Calculations on GdScO3 (gadolinium scandium oxide) (space group Ibca) with DFT-r2SCAN yield a volume of 13.8 Å³/atom. Experimentally, GdScO3 (Pnma) has a volume of 12.47 Å³/atom (diffraction). With DFT-r2SCAN, we obtain for Nd3Rh7Sb4 (space group C2/m) a volume of 19.8 Å³/atom. Calculations on Ir2W (space group Immm) with DFT-r2SCAN yield a volume of 14.7 Å³/atom. With r2SCAN+U+rVV10, we obtain for trirutile nickel(II) antimonate a volume of 11.1 Å³/atom. Calculations on Ir12Y36CO12 (space group P1) (NM calculation) with DFT-r2SCAN yield a volume of 20.2 Å³/atom. With DFT-r2SCAN, we obtain for CsCl-type CdSr a volume of 33.0 Å³/atom. As measured, it has a volume of 32.07 Å³/atom (diffraction). Calculations on PbGa3Co4 (space group R-3m) with DFT-r2SCAN yield a volume of 13.4 Å³/atom. With r2SCAN+rVV10, we obtain for Ba3BO3As (space group P6_3/mmc) a volume of 22.7 Å³/atom. In experiments on it, the volume is 22.50 Å³/atom (diffraction). Calculations on BiAsTeSe2 (space group R3m) with HSE06+D3 yield a volume of 25.7 Å³/atom. Calculations on InCdAgS3 (space group C222_1) with HSE06+D3 yield a volume of 24.0 Å³/atom. With DFT-HSE06, we obtain for Li2BeSiO4 (lithium beryllium silicate) (space group Pc) a volume of 8.8 Å³/atom. When Li2BeSiO4 (Pc) is measured, the volume is 8.88 Å³/atom (diffraction). Calculations on Tm2O2S (thulium oxysulfide) (space group P-3m1) with DFT-r2SCAN yield a volume of 15.5 Å³/atom. Measurements on Tm2O2S (P-3m1) find a volume of 15.90 Å³/atom (diffraction). Calculations on SnTi3C (space group Pm-3m) (NM calculation) with DFT-r2SCAN yield a volume of 15.1 Å³/atom. With r2SCANh, we obtain for HgZn15Ti16O48 (space group R3) a volume of 10.3 Å³/atom. Calculations on TlB15As8P8 (space group C2) with r2SCANh yield a volume of 13.3 Å³/atom. With DFT-r2SCAN, we obtain for CdHf(BO3)2 (space group R-3) a volume of 10.9 Å³/atom.